Simulation summary

- fcc Pd: vdW-DF-cx Drude plasma energy ħω_p averaged over directions 7.322 eV, direction-averaged ρλ 4.191 10⁻¹⁶ Ω m²; vs experiment: plasma energy 6.5 eV (crystalline, Drude range up to 0.16 eV, damping 0.16 eV, optical)
- Ag (No. 225): SCAN Drude plasma energy ħω_p averaged over directions 9.372 eV, direction-averaged ρλ 8.411 10⁻¹⁶ Ω m²; vs experiment: plasma energy 9.2 eV (optical constants)
- TiAl (No. 187), 1/1 superlattice: TPSS Drude plasma energy ħω_p averaged over directions 4.708 eV, intraband plasma energy for polarisation parallel to the basal plane 5.172 eV, Drude plasma energy ħω_p along the c axis 3.603 eV, direction-averaged ρλ 7.950 10⁻¹⁶ Ω m², basal-plane ρλ 6.791 10⁻¹⁶ Ω m², bulk resistivity × MFP, c direction 12.07 10⁻¹⁶ Ω m²
- CuPt (No. 123), 1/1 superlattice: AM05 Drude plasma energy ħω_p averaged over directions 6.494 eV, intraband plasma energy for polarisation parallel to the basal plane 6.786 eV, Drude plasma energy ħω_p along the c axis 5.867 eV, direction-averaged ρλ 6.787 10⁻¹⁶ Ω m², basal-plane ρλ 6.020 10⁻¹⁶ Ω m², bulk resistivity × MFP, c direction 9.105 10⁻¹⁶ Ω m²
- L10 CuNi (P4/mmm), 1 + 1 superlattice: rSCAN Drude plasma energy ħω_p averaged over directions 5.860 eV, intraband plasma energy for polarisation parallel to the basal plane 6.133 eV, Drude plasma energy ħω_p along the c axis 5.272 eV, direction-averaged ρλ 6.779 10⁻¹⁶ Ω m², basal-plane ρλ 5.948 10⁻¹⁶ Ω m², bulk resistivity × MFP, c direction 9.407 10⁻¹⁶ Ω m²
- Pt (Fm-3m): rSCAN Drude plasma energy ħω_p averaged over directions 8.766 eV, direction-averaged ρλ 3.623 10⁻¹⁶ Ω m²; vs experiment: plasma energy 5.15 eV (Drude fit by eye to infrared optical constants)